Simulation summary

Crystal; Symmetry; System; Theory; Remark; Result; measured
SiO2; Cc; -; DFT (LDA); doubtful: it includes the strain energy of another functional's geometry; ΔHf -3.13 eV atom⁻¹; formation enthalpy = -907.4 kJ/mol (298.15 K, assessed thermochemical data)
B3 AlAs; -; (110)-oriented surface, 10.1 Å thick film; DFT-PBEsol; -; ionization potential (IP) 5.36 eV; AlAs (F-43m): ionisation energy = 6 eV
CGe3; P3m1; (11-20)-oriented surface, 3.6 Å thick film; DFT (LDA); -; surface energy per unit area 0.57 J/m2; -
BiS4SbSn; -; neutral Sb-site vacancy (VSb) in a sheet, supercell size: 28 atoms; DFT (r2SCAN); -; "height difference Δz between the highest and lowest atoms 10.14 angstrom; mean outward NN displacement Δr around the defect 0.244 angstrom; maximum atomic displacement in the host lattice 0.419 angstrom"; -
Al4AsSb3; P-43m; -; PBE+D3(BJ); -; double refraction (ne − no) 0.000; -
S3Sb2; R-3m; sheet, 2-layer-thick film; PBE+D3; -; cleavage energy 0.39 J/m2; -
corundum-type Ga2O3; -; (0001)-oriented surface, 9.0 Å thick film; HSE06@PBE; -; computed Eg (direct) 4.678 eV; bulk Ga2O3 (corundum, R-3c): smallest direct gap = 5.32 eV
MoPt2-type Ni2V; -; (001)-oriented surface, 15.0 Å thick film; DFT-PBE; -; work function Φ 4.54 eV; -
CCs2GeS; P-6m2; (11-20)-oriented surface, 7.1 Å thick film; DFT-PBEsol; -; "average nearest-neighbor distance 2.766 angstrom; film thickness (nucleus to nucleus) 8.464 angstrom; shortest interatomic distance d_min 1.836 angstrom"; -
cubic BP; -; (110)-oriented surface, 9.6 Å thick film; DFT-PBEsol; -; conduction band minimum below the vacuum level 5.18 eV; -
Al2AsP; R3m; -; GFN1-xTB (tight binding); -; atomic volume 21.5 Å³ per atom; -
hcp Lu; -; (0001)-oriented surface, 16.4 Å thick film; DFT (r2SCAN); -; DOS within ~0.2 eV of EF 2.095 states/eV per atom; -
beta-NiS; -; (11-20)-oriented surface, 4.7 Å thick film; DFT-PBEsol; -; surface energy per unit area 0.89 J/m2; -
C5Hf2Ta3; I4/mmm; O-for-C substitution (OC) (next to 6 Ta), dopant: O, 10%; WC; -; DOS within ~0.4 eV of EF 0.323 states/eV per atom; -
Al5InO12W; P1; -; DFT-PBE; -; atomic volume 10.0 Å³ per atom; -
CMoNNb; P3m1; neutral Nb-site vacancy (VNb), supercell size: 36 atoms; DFT-PBE; -; DOS within ~0.4 eV of EF 0.302 states/eV per atom; -
GeO16Si3Sn4; Imm2; neutral O-site vacancy (VO) (site 6 of 8), vs. pure elements, 24 atoms/cell; MACE-MPA-0 (machine-learned potential); -; formation enthalpy 4.18 eV; -
As2MgSn; R3m; -; PBE+D3(BJ); doubtful; DOS within ~0.4 eV of EF 0.110 states/eV per atom; -
Hf3O8Zr; I-42m; neutral Hf-site vacancy (VHf) (site 1 of 2), supercell size: 24 atoms; DFT-PBE; -; "total magnetic moment per cell 4 μB; largest atomic spin magnetic moment 0.407 μB"; -
fluorite-type NiSi2; -; Co-for-Ni substitution (CoNi), dopant: Co, 25%; DFT-PBE; doubtful; DOS within ~0.4 eV of EF 0.188 states/eV per atom; -
Cu2O; Pn-3m; -; DFT-PBEsol; -; unit cell dimension a 4.232 angstrom; a = 4.27 Å
Al3AsInPSb2; Pmm2; -; DFT (r2SCAN); -; "ω_max(Γ) of the simulation cell 387.7 cm⁻¹; mixing enthalpy with respect to Pmm2 InAl3As2Sb2 and Pmm2 InAl3P2Sb2 -0.075 meV atom⁻¹"; -
GeSi7TaW3; Cm; neutral W-site vacancy (VW) (site 1 of 3), vs. pure elements, 36 atoms/cell; SevenNet-l3i5 (machine-learned potential); -; formation enthalpy 3.12 eV; -
4H-ZnS; P63mc; (11-20) surface, 5.7 Å film; DFT-PBEsol; -; "average nearest-neighbor distance 2.263 angstrom; film thickness (nucleus to nucleus) 4.069 angstrom; shortest interatomic distance d_min 2.236 angstrom"; -